{"compound": "trigonal BeZn₂S₃", "space_group": "P3m1", "method": "LAK", "computed minimum vertical band gap [eV]": 3.937}
{"compound": "rhombohedral Ge₃Si", "space_group": "R3m", "method": "LDA", "remark": "doubtful: it includes the strain energy of another functional's geometry", "formation energy [eV/atom]": 0.01}
{"compound": "tetragonal VCoNiSi₆(100) surface", "space_group": "I4mm", "system": "5.4 Å film", "method": "GGA-PBE", "remark": "doubtful: the cell's symmetry or starting geometry may have kept it from a lower structure", "DOS near EF (about ±0.2 eV) [states/eV per atom]": 0.624}
{"compound": "monoclinic PtMo₃Te₂Se₆", "space_group": "Pm", "method": "vdW-DF", "computed E_gap [eV]": 0.00}
{"compound": "rhombohedral Cd₃HgTe₄", "space_group": "R3m", "system": "point defect As_Te (site 1 of 4), 1 in 16", "method": "SevenNet-l3i5 (machine-learned potential)", "energy of substitution [eV]": 0.94}
{"compound": "In2Ga5As7", "space_group": "P1", "system": "neutral In vacancy (site 2 of 2), 28-atom cell, from the pure elements", "method": "LDA", "remark": "doubtful: it includes the strain energy of another functional's geometry", "formation energy [eV]": 3.72}
{"compound": "monoclinic ThTe₃", "space_group": "P2₁/m", "system": "2D slab, 1 layer", "method": "HSE", "computed E_gap [eV]": 1.47}
{"compound": "tetragonal Ir₂Cu", "space_group": "I4/mcm", "method": "GGA-PBE", "DOS near EF (about ±0.2 eV) [states/eV per atom]": 1.383}
{"compound": "cubic Mg₃NiO₄", "space_group": "Pm3̄m", "method": "r²SCAN", "remark": "not the ground state; doubtful", "magnetic moment [Bohr magnetons per atom]": 0.25}
{"compound": "AlN(112̄0) surface", "system": "11.0 Å film", "lab value": "bulk AlN (wurtzite, P63mc): band gap = 6.0 eV (300 K)", "method": "GGA-PBEsol", "computed minimum vertical band gap [eV]": 2.914}
{"compound": "triclinic Al₃Ga₃PN₅", "space_group": "P1", "method": "HSE06@PBE", "computed E_gap [eV]": 2.77}
{"compound": "pyrite-type ZnS₂(001) surface", "system": "12.0 Å film", "method": "HSE06@PBE", "computed minimum vertical band gap [eV]": 2.973}
{"compound": "TaN", "space_group": "P63/mmc", "system": "(10-10) surface, 10.1 Å film", "lab value": "TaN (phase not stated): work function = 4.3 eV (film, approximate, gate metal)", "method": "GGA-PBE", "work function [eV]": 4.40}
{"compound": "trigonal GaAl₂N₃", "space_group": "P3m1", "system": "point defect Sc_Al (site 4 of 4), 8.33% Sc", "lab value": "GaAl2N3 (alloy, P63mc): band gap = 4.87 eV (film, optical transmittance and reflectance)", "method": "HSE03", "computed largest energy gap near the Fermi level [eV]": 4.392, "computed highest occupied to lowest unoccupied eigenvalue gap [eV]": 4.392}
{"compound": "Sc6InN7", "space_group": "C2/m", "system": "neutral N vacancy (site 2 of 4), 28-atom cell, from the pure elements", "method": "SevenNet-l3i5 (machine-learned potential)", "formation energy [eV]": 2.34}
{"compound": "MgO(001) surface", "system": "4.2 Å film", "lab value": "surface energy = 1.15 J/m² (single crystal, (001) face, 298 K, in air, cleavage)", "method": "PET-OMat-S (machine-learned potential)", "E_surf [J/m2]": 0.89}
{"compound": "rhombohedral GeBiSbTe₄", "space_group": "R3m", "lab value": "GeBiSbTe4 (trigonal, R-3m): band gap = 0.2 eV", "method": "rev-vdW-DF2", "computed minimum vertical band gap [eV]": 0.365}
{"compound": "ScZr3Si4", "space_group": "Imm2", "method": "LDA", "remark": "doubtful: it includes the strain energy of another functional's geometry", "formation energy [eV/atom]": -1.01}
{"compound": "TaW", "system": "film, in (100) orientation,, about 11 Å thick, with Al for the outermost W", "method": "GGA-PBEsol", "mean distance to the closest neighbouring atom [angstrom]": 2.703, "thickness d from the bottommost to the topmost atom [angstrom]": 9.295, "first-neighbor distance from a substitutional site to the film's host atoms [angstrom]": 2.662}
{"compound": "rhombohedral InGaO₃", "space_group": "R32", "lab value": "InGaO3 (β-Ga2O3 type, C2/m): band gap = 3.3 eV (approximate)", "method": "PBE0@PBE", "computed largest energy gap near the Fermi level [eV]": 3.988, "computed highest occupied to lowest unoccupied eigenvalue gap [eV]": 3.988}
{"compound": "rhombohedral Sc₂CSe(112̄0) surface", "space_group": "R3m", "system": "5.7 Å film", "method": "PBE0", "electron affinity (EA) [eV]": 2.22}
{"compound": "rhombohedral NiO₈ICl", "space_group": "R3", "system": "2D slab, 2 layers", "method": "rVV10", "remark": "doubtful", "E_vac − E_VBM [eV]": 8.21}
{"compound": "orthorhombic InGa₂PAs₂(100) surface", "space_group": "Imm2", "system": "6.1 Å film", "method": "HSE06@PBE", "computed minimum vertical band gap [eV]": 1.524}
{"compound": "xenotime YPO₄", "method": "SevenNet-l3i5 (machine-learned potential)", "C44 [GPa]": 66.18, "VRH Poisson's ratio": 0.313, "longitudinal acoustic velocity (polycrystalline average) [km s⁻¹]": 7.139, "polycrystalline shear wave velocity [km s⁻¹]": 3.726, "elastic-constant Debye temperature TD [K]": 537.3}
{"compound": "orthorhombic IrCuAl₂(110) surface", "space_group": "Cmme", "system": "4.3 Å film", "method": "r²SCAN", "work function [eV]": 4.75}
{"compound": "alpha-Ga₂O₃(0001) surface", "system": "9.1 Å film", "lab value": "bulk Ga2O3 (α, corundum, R-3c): band gap = 5.1 eV", "method": "HSE06@PBE", "computed E_gap [eV]": 4.29}
{"compound": "tetragonal SrSnP(100) surface", "space_group": "P4/nmm", "system": "10.8 Å film", "method": "GGA-PBEsol", "work function [eV]": 3.55}
{"compound": "trigonal Cu₂Al₃(0001) surface", "space_group": "P3̄m1", "system": "10.1 Å film", "method": "revPBE", "computed E_gap [eV]": 0.00}
{"compound": "trigonal Cs₂TiF₆", "space_group": "P3̄m1", "method": "WC", "remark": "doubtful: it includes the strain energy of another functional's geometry", "formation energy [eV/atom]": -3.28}
{"compound": "tetragonal GeSi₅", "space_group": "I4̄m2", "system": "point defect V_Ge×, 30-atom cell, Ge-rich", "method": "MS2", "remark": "doubtful: it includes the strain energy of another functional's geometry", "formation energy [eV]": 4.01}
{"compound": "HfZrSi2O8", "space_group": "I-4m2", "method": "LDA", "a-axis length [angstrom]": 6.542, "unit cell dimension c [angstrom]": 5.929}
{"compound": "orthorhombic SnO", "space_group": "Pmn2₁", "system": "2D slab, 2 layers", "lab value": "SnO (P4/nmm): optical gap = 4.2 eV (nanostructure, 1 layer, electron energy-loss onset)", "method": "GLLB-SC", "computed E_gap [eV]": 3.55}